PET-OMAD-S (machine-learned potential) gives Al2Mo (space group P-3m1) a bulk modulus of 155 GPa.
PBEsol predicts that CsCl-type RhIn has a bulk modulus of 175 GPa.
SevenNet-0 (machine-learned potential) predicts that Cd2SeTe (space group P3m1) has a bulk modulus of 36 GPa.
MACE-MPA-0 (machine-learned potential) gives Mg2Zn3O5 (space group R3m) a bulk modulus of 125 GPa.
PBEsol predicts that L12 PtCu3 has a bulk modulus of 197 GPa.
r2SCAN gives rock-salt lithium bromide (space group Fm-3m) a bulk modulus of 28 GPa. Measurements on LiBr (Fm-3m) find a bulk modulus of 26.3 GPa (4.2 K).
r2SCAN gives Au (space group Fm-3m) a bulk modulus of 156 GPa. Measurements on Au (Fm-3m) find a bulk modulus of 167 GPa (fcc, 298 K).
PBE predicts that Hf2Si2SeS (space group P4mm) has a bulk modulus of 111 GPa.